[r2SCAN meta-GGA] AgSc4AlSe8 [P-42m]: density = 3.875 g/cm³, mean distance to the nearest neighbour = 2.490 Å, lattice constant a = 5.983 Å, lattice constant c = 11.33 Å, mean distance from the Sc site to its 4 nearest neighbours = 2.578 Å
[HSE06+D3] Al2SeSI2 [P-1]: density = 3.498 g/cm³, mean distance to the nearest neighbour = 2.384 Å, lattice constant a = 7.772 Å, lattice constant b = 7.696 Å, lattice constant c = 8.150 Å, mean distance from the I site to its first shell of neighbours = 2.465 Å
[GGA-PBEsol] Sc2CrN3 [I4/mmm] (remark: not the ground state): bulk modulus = 218 GPa
[r2SCAN meta-GGA] BiCuO4 [Cmmm], +1% biaxial strain in the (001) plane, other dimensions held: lowest optical phonon at the zone centre (negative if imaginary) = 132.2 cm⁻¹
[GGA-PBEsol] TaVTi4Ga2 [I4/mmm], -1% biaxial strain in the (001) plane: net moment = 0.15 μB/atom
[r2SCAN meta-GGA] MgZn3Se3Te [Amm2], +3% biaxial strain in the (001) plane: static permittivity = 9.5
[HSE06 hybrid DFT] Nb4GaC2P [P-6m2]: calculated band gap = 0.00 eV
[r2SCAN meta-GGA] niobium monoxide [Pm-3m], at 5 GPa: phonon-limited resistivity at 300 K = 16.9 μΩ cm; vs experimental value: NbO (Pm-3m) at ambient pressure: resistivity 21 μΩ cm (295 K)
[r2SCAN meta-GGA] MgHg2ZnSe4 [P-42m]: calculated smallest direct gap = 0.714 eV
[vdW-DF-cx] CdPbN2 [I-42d] (remark: without LO-TO splitting): top optical phonon = 538 cm-1
[DFT-LDA] Ti6O [P-31m]: density of states within about 0.2 eV of the Fermi level = 0.809 states/eV per atom
[rigid-ion Morse (force field)] Sr6SnO8 [Fm-3m]: volume = 17.6 Å³/atom
[GGA-PBEsol] CsRbCu2BrCl3 [Cm] (remark: without LO-TO splitting): top optical phonon = 244 cm-1
[PBEsol+DMFT] Ta5VCN2 [P3m1]: calculated band gap = 0.00 eV
[HSE06 hybrid DFT] SrCd2O3 [Immm], on the lattice of SrZn2O3: calculated smallest direct gap = 2.736 eV
[DFT-LDA] AgCu2Ga [P-6m2], on the lattice of AgCu2Al: calculated band gap = 0.00 eV
[PBEsol+DMFT] TiCrRu5Ir [Amm2], at 4 GPa: calculated band gap = 0.00 eV
[GGA-PBEsol] HfTiMo2Si4 [Pm]: density of states within about 0.2 eV of the Fermi level = 0.474 states/eV per atom, shear modulus (Hill average) = 100.9 GPa, Young's modulus (Hill average) = 256.5 GPa, Poisson's ratio (Hill average) = 0.271, longitudinal speed of sound in a polycrystal = 6.560 km/s, transverse speed of sound in a polycrystal = 3.676 km/s
[mTASK] CdInAlSe4 [I-4] (remark: doubtful): hole mass (harmonic mean over directions) = 0.507 m_e
[GGA-PBEsol] Sc3ZnC [Pm-3m] (remark: doubtful: the average over energy may be far from the value at the Fermi level itself, and can even change the other way): density of states within about 0.2 eV of the Fermi level = 1.445 states/eV per atom
[r2SCAN meta-GGA] CdZn5O6 [P31m], on the lattice of MgZn5O6: calculated smallest direct gap = 0.951 eV
[r2SCAN meta-GGA] Sr2MnO2F2 [I4/mmm] (remark: not the ground state; doubtful: the run may have ended in a false, metastable or unconverged electronic or spin state): largest spin moment on one atom = 2.804 μB
[r2SCAN meta-GGA] K2AcScSe4 [P2/m]: mean distance from K to its 6 nearest neighbours = 3.349 Å
[GGA-PBEsol] MgIrPtZn [F-43m]: density of states within about 0.2 eV of the Fermi level = 0.280 states/eV per atom, mean Fermi velocity = 8.881 10⁵ m/s, shear modulus (Hill average) = 78.37 GPa, Young's modulus (Hill average) = 205.6 GPa, elastic constant C11 = 242.0 GPa, elastic constant C12 = 152.3 GPa
[rMS-RPBEl] RuIn3 [P42/mnm], +2.4% uniaxial strain along [110], other dimensions held: energy relative to the unstrained cell = 5.946 meV/atom, uniaxial stress, positive in tension = 3.674 GPa
[HSE06 hybrid DFT] zinc metasilicate [P-1]: lowest optical phonon at the zone centre (negative if imaginary) = 82.18 cm⁻¹
[r2SCAN meta-GGA] Ba5Au2O8 [I4/mmm]: hole mass (harmonic mean over directions) = 1.936 m_e
[r2SCAN meta-GGA] Li2BaSrSb2 [P-3m1]: hole mass (harmonic mean over directions) = 0.235 m_e
[MACE-MPA-0 (machine-learned potential)] BaLaCd2Sn2 [P-3m1]: bulk modulus = 33 GPa
[DFT-LDA] BaSr3Pd [Pm-3m] (remark: doubtful: the cell isn't fully relaxed): density of states within about 0.2 eV of the Fermi level = 0.795 states/eV per atom
[r2SCAN+D3(BJ)] Na2BaSrAs2 [P-4m2]: volume = 32.3 Å³/atom
[evGW0@r2SCAN] Ag2CdGeTe2Se2 [C2]: calculated smallest direct gap = 0.580 eV